Calculated properties

Compound  Symmetry  System  Theory  Average volume per atom [Å³/atom]  observed
Sc2YN3  P-3m1  -  PET-OMAD-S (machine-learned potential)  12.2  -
AlBNP  P3m1  under an applied pressure of 15 GPa  r2SCAN-L  10.6  -
carbon  R-3m  -  rVV10  9.1  C (Fd-3m): volume 5.67 Å³/atom (diffraction)
BIn3N3P  Amm2  -  PET-OMat-S (machine-learned potential)  15.1  -
BaCaZnCd  F-43m  -  DFT (PBEsol)  29.8  -
Ti6MoSn  Pm-3  -  optB88-vdW  17.1  -
HfTiN2S  I4mm  -  SCAN  18.1  -
3C-metallic silver  -  ε_[111] = +0.8%, uniaxial  AM05  16.7  unstrained Ag (Fm-3m): volume 17.06 Å³/atom (diffraction)